Calculated properties

Crystal  Symmetry  System  Theory  Remark  Result  lab value
Sr6RhGa2  No. 157  substitutional indium impurity at the gallium site, sublattice concentration 1/6  r²SCAN  -  density of states within about 0.4 eV of the Fermi energy 0.677 states/eV per atom  -
VTe2  P-3m1  -  PBEsol+DMFT  -  largest screened d-shell local moment in the paramagnetic phase 1.111 μB; maximum short-time (τ = 0) d-shell moment 2.163 μB  -
Ga2Al3N3P2  R3m  Si substituting for P (next to 1 Al and 3 Ga), 1 in 8  r²SCAN  -  unit-cell parameter a 3.383 angstrom; c 43.01 angstrom; mean distance between the dopant and its 4 nearest neighbours 2.305 angstrom; change in cell volume per atom 0.004 %  -
SrScSn  -  (100) slab, about 7 Å thick, orientation given in the ordered crystal's axes, with manganese in place of the outermost scandium  r²SCAN  -  total magnetic moment per atom 0.98 μ_B/atom  -
CsZnAs  No. 12  (010) surface plane, slab thickness = 6.3 Å  LDA+U  -  ionization potential (IP) 3.81 eV  -
K2HgTe2  No. 12  (001) surface plane, slab thickness = 8.4 Å  HSE06+BSE  -  ground-state direct-exciton binding energy 1.486 eV; lowest bright exciton energy 1.622 eV  -
Fe3Pt  I4/mmm  (100) surface, 3.7 Å film  HISS  doubtful: the run may have ended in a false, metastable or unconverged electronic or spin state  density of states within about 0.2 eV of the Fermi energy 0.260 states/eV per atom; degree of spin polarisation around EF -16.73 %; maximum site-projected spin moment 3.419 μB  -
CsScGeBr6  No. 149  (11-20) surface plane, slab thickness = 10.5 Å  GGA-PBEsol  -  γ_surf 0.15 J m⁻²  -
CsNdS2  No. 166  (11-20) surface plane, slab thickness = 6.3 Å  r2SCAN+SOC  -  maximum site-projected spin moment 2.788 μB; magnitude of the largest atomic orbital magnetic moment 0.602 μB  -
LaAlTa2O8  No. 8  substitutional fluorine impurity at the oxygen site (site 4 of 8), doped with 6.25% fluorine  GGA-PBEsol  doubtful  total spin moment per cell 0.333 μB; maximum site-projected spin moment 0.050 μB  -
Ge7Si5  Pm  -  r2SCANh  -  computed widest band gap in the vicinity of the Fermi level 1.145 eV; computed E_gap (HOMO-LUMO) 1.145 eV  -
WMoGe2  No. 187  (11-20) surface plane, slab thickness = 11.1 Å  optB88-vdW  -  density of states within about 0.2 eV of the Fermi energy 0.438 states/eV per atom  -
SrInBi2  No. 123  neutral oxygen in an interstitial position, relative to the pure elements, supercell of 32 atoms  HSE  doubtful: it includes the strain energy of another functional's geometry  energy of formation -1.80 eV  -
Ca3MgPd8  No. 160  substitutional cadmium impurity at the calcium site (next to 3 Ca, 1 Mg and 12 Pd), sublattice concentration 1/12  mBEEF  doubtful: it includes the strain energy of another functional's geometry  substitutional energy 1.44 eV  -
1T-PtSe2  P-3m1  Si substituting for Se, 1 in 18  GGA-PBEsol  -  density of states within about 0.4 eV of the Fermi energy 0.240 states/eV per atom  -
LiAgCl2  No. 122  neutral vacant lithium site, relative to the pure elements, supercell of 32 atoms  r²SCAN  -  energy of formation 4.35 eV  -
In4GaAs3Sb2  No. 8  neutral vacant indium site (site 1 of 4), relative to the pure elements, supercell of 30 atoms  GGA-PBEsol  doubtful  energy of formation 2.26 eV  -
LaPt3Al2  No. 191  substitutional tin impurity at the aluminum site, sublattice concentration 1/12  HSE  -  substitutional energy 1.40 eV  -
LuFe4Al8  I4/mmm  -  GGA-PBEsol  -  density of states within about 0.4 eV of the Fermi energy 0.579 states/eV per atom; degree of spin polarisation around EF -21.76 %; maximum site-projected spin moment 1.351 μB  ordered moment = 1.3 μB (for Fe)
CaMg2Cu4  -  (100) film, about 13 Å thick (on the ordered crystal's own axes), with Li for the outermost Cu  GGA-PBEsol  -  computed bandgap energy 0.00 eV  -
Mg5Ag2Zn  No. 55  neutral vacant silver site, cell size N_atoms = 32  r2SCAN-L  -  density of states within about 0.4 eV of the Fermi energy 0.302 states/eV per atom  -
Cd3Hg2Te5  No. 44  (100) surface plane, slab thickness = 9.2 Å  PBEsol+D3  doubtful: it includes the strain energy of another functional's geometry  γ_surf 0.38 J m⁻²  -
Sr2SbBr  -  (001) film, about 10 Å thick ({100} on the underlying cubic axes), with P for the outermost Sb  HISS  -  computed minimum direct energy gap 1.936 eV  -
Pt2NiGe4  No. 166  neutral vacant germanium site (6-fold site), relative to the pure elements, supercell of 28 atoms  GGA-PBEsol  -  energy of formation 1.94 eV  -
CoCu6Al  No. 166  -  HISS  -  density of states within about 0.2 eV of the Fermi energy 0.224 states/eV per atom; degree of spin polarisation around EF 2.01 %; maximum site-projected spin moment 1.948 μB  -
Zr3Co2PtAl3  P-62m  (10-10) surface, 12.0 Å film  GGA-PBEsol  -  work function 3.85 eV  -
TaMoSe4  No. 8  2D sheet, number of layers: 2  GGA-PBEsol  doubtful  work function 5.31 eV  -
In6GaP5As2  No. 8  substitutional tellurium impurity at the arsenic site (site 1 of 2), sublattice concentration 1/6  r²SCAN  -  substitutional energy 0.93 eV  -
Sc3C2  No. 164  neutral vacant carbon site, 35-atom supercell, C-rich conditions  r2SCAN+D3(BJ)  -  energy of formation 0.87 eV  -
Pd6NiAl2  No. 69  -  r²SCAN  -  average volume per atom 14.0 Å3/atom  -
ZrSSe  -  2D sheet  r²SCAN  doubtful  CBM depth below vacuum 5.09 eV  -
Ba3IrO7  P4/mbm  (100) surface, 11.6 Å film  r²SCAN  -  total magnetic moment per atom 0.09 μ_B/atom  -